{"compound": "cubic Fe2MnGa", "space_group": "Fm-3m", "method": "vdW-DF-cx", "computed energy gap [eV]": 0.00}
{"compound": "rhombohedral SnP2S6", "space_group": "R3", "method": "HSEsol", "formation energy from the elements [eV/atom]": -0.34}
{"compound": "CsDyCdSe3", "space_group": "Cmcm", "method": "B3LYP", "unit-cell parameter a [Å]": 4.356, "unit-cell parameter b [Å]": 16.630, "c-axis lattice parameter [Å]": 11.379, "expt.": "a = 4.242, b = 15.827, c = 11.083 Å (153 K, diffraction, on the paper's own axes)"}
{"compound": "orthorhombic LiFePO4", "space_group": "Pnma", "method": "r²SCAN+D4", "unit-cell parameter a [Å]": 10.244, "unit-cell parameter b [Å]": 5.973, "c-axis lattice parameter [Å]": 4.656, "expt.": "a = 10.324, b = 6.004, c = 4.694 Å (olivine, powder, Pnma setting, X-ray diffraction, on the paper's own axes)"}
{"compound": "jadarite NaLiHSiB3O8", "method": "AM05", "elastic constant C33 [GPa]": 119, "elastic constant C44 [GPa]": 31.4, "elastic constant C66 [GPa]": 27.1}
{"compound": "tetragonal Cs2PdSe8", "space_group": "I41/acd", "method": "DFT-LDA", "computed minimum direct band gap [eV]": 1.03}
{"compound": "pyrite-type SiP2", "method": "optB86b-vdW", "mean atomic volume [Å3/atom]": 15.7, "expt.": "volume = 15.36 Å³/atom (diffraction)"}
{"compound": "tetragonal Na2ZnGe2Se6", "space_group": "I4/mcm", "method": "r2SCAN meta-GGA", "computed minimum direct band gap [eV]": 1.84}
{"compound": "monoclinic Li2SO4·H2O", "space_group": "P21", "method": "DFT (PBEsol)", "computed minimum direct band gap [eV]": 5.78}
{"compound": "triclinic K2Au2SnS4", "space_group": "P-1", "system": "structure relaxed with r2SCAN+rVV10", "method": "G₀W₀@HSE06", "computed energy gap [eV]": 3.45, "expt.": "band gap = 2.75 eV (triclinic)"}
{"compound": "zinc-blende BP", "space_group": "F-43m", "method": "DFT-LDA", "remark": "of the electrons alone, at long wavelengths", "optical index n": 3.03, "optical birefringence": 0.000, "expt.": "refractive index = 3.1 (at 589 nm)"}
{"compound": "rock-salt SrO", "space_group": "Fm-3m", "method": "PBE+D3", "unit-cell parameter a [Å]": 5.149, "expt.": "a = 5.16 Å (powder, X-ray diffraction)"}
{"compound": "cubic ZrTe3O8", "space_group": "Ia-3", "method": "HSEsol", "computed minimum direct band gap [eV]": 5.15}
{"compound": "tolbachite (CuCl2)", "space_group": "C2/m", "method": "BLYP", "remark": "it relaxed far from the starting structure", "mean atomic volume [Å3/atom]": 94.8, "expt.": "volume = 21.92 Å³/atom (diffraction)"}
{"compound": "KSbSe2", "space_group": "P-1", "method": "revPBE+D3", "formation energy from the elements [eV/atom]": -0.70}
{"compound": "rhombohedral Li2BeF4", "space_group": "R-3", "method": "rVV10", "formation energy from the elements [eV/atom]": -3.25, "expt.": "formation enthalpy = -2273.6 kJ/mol (phenacite type, 298.15 K, derived from calorimetric enthalpies of mixing)"}